First-principles data

1. Rb2AlF5 [P4/mmm]: r²SCAN V/N 18.0 Å³ per atom
2. BiVO4 [Cc]: GGA-PBE V/N 17.2 Å³ per atom [experiment: BiVO4 (Pbcn): volume = 13.51 Å³/atom (diffraction)]